Compound; Symmetry; Case; Functional; Remark; Result; experimental value
LiMgYAg; F-43m, #216; 1:1 superlattice; PET-OMAD-S (machine-learned potential); -; Poisson's ratio (Hill average) 0.440; -
Fe2CoPt; I4/mmm; -; WC; -; net moment 1.81 μB per atom; -
W3Au; Pm-3n; -; HSE; -; energy of formation 0.43 eV per atom; -
UAsS; P4/nmm, #129; -; GGA-PBEsol; -; "lattice constant a 3.801 Å; lattice constant c 7.925 Å; density 10.01 g/cm³; mean distance to the nearest neighbour 2.723 Å; mean distance from As to its 8 nearest neighbours 2.846 Å"; a = 3.884, c = 8.176 Å (X-ray powder diffraction), density = 9.326 g/cm³ (PbFCl type, X-ray diffraction)
Te2As2S; -; two-dimensional (2D) nanosheet, 180°-twisted bilayer, Te-on-S stacking; LDA; -; computed smallest direct gap 0.891 eV; -
LaSc3As4; Cmmm, #65; -; AM05; -; density of states within about 0.4 eV of the Fermi level 0.163 states/eV per atom; -
ScAlTe3; Imm2, #44; 1:1 superlattice; mBJ; doubtful; mean electron mass 1.81 electron masses; -
L12 PtCu3; -; -; GGA-PBEsol; -; volume 12.3 Å³ per atom; -
Pd5Sn; Cmmm, #65; -; GGA-PBEsol; -; computed band gap 0.00 eV; -
GaP; P4_2/mnm, #136; -; GGA-PBEsol; -; hole mass (harmonic mean over directions) 0.290 m_e; GaP (F-43m): hole mass = 0.6 m_e (weighted average)
Cu2AuGaSe4; I-42m, #121; -; HSE; -; computed band gap 0.00 eV; -
CoPb2; I4/mcm, #140; -; MS-PBEl; -; density of states within about 0.4 eV of the Fermi level 0.811 states/eV per atom; -
WV2Re2Al; Imm2; 1 + 1 superlattice; r²SCAN; -; energy of formation -0.11 eV per atom; -
SnAu; P6/mmm, #191; 1:1 superlattice; PET-OMat-S (machine-learned potential); -; volume 23.5 Å³ per atom; SnAu (P63/mmc): volume = 22.35 Å³/atom (diffraction)
MnCoZn2; P4/mmm, #123; -; GGA-PBEsol; -; energy of formation 0.00 eV per atom; -
NbNi2; Fd-3m, #227; -; r²SCAN; -; energy of formation -0.16 eV per atom; -
K2ScInO4; P-6m2, #187; 2:2 superlattice; GGA-PBEsol; -; energy of formation -2.26 eV per atom; -
Ir2SnGe; P-6m2, #187; 1:1 superlattice; r²SCAN; -; "reflectance at 589 nm 64.05 %; refractive index at 589 nm 2.089; extinction coefficient at 589 nm 3.701; refractive index at 193 nm 1.879; extinction coefficient at 193 nm 2.709"; -
Zr8NiPtAlGa; P422, #89; 1:1 superlattice; HSE03; -; density of states within about 0.4 eV of the Fermi level 1.033 states/eV per atom; -
TaMoRh2; P4/mmm, #123; 2:2 superlattice; r²SCAN; -; "density 13.27 g/cm³; mean distance to the nearest neighbour 2.750 Å; lattice constant a 2.790 Å; lattice constant c 15.51 Å; mean distance from Ta to its 12 nearest neighbours 2.791 Å; mean distance from Mo to its 12 nearest neighbours 2.757 Å"; -
Co4ZrTiSi4; P4/mmm, #123; 1:1 superlattice; PET-OMat-S (machine-learned potential); -; energy of formation -0.70 eV per atom; -
Sc4Os3Ru3Co2; R-3m; 2 + 2 superlattice; GGA-PBEsol; -; net moment 0.07 μB per atom; -
CuBSeS; I2_12_12_1, #24; 1:1 superlattice; SevenNet-0+D3(BJ) (machine-learned potential); -; volume 15.1 Å³ per atom; -
TaTiIr2Rh2Zn2; P-4m2; 2 + 2 superlattice; LDA; doubtful: it includes the strain energy of another functional's geometry; energy of formation -0.67 eV per atom; -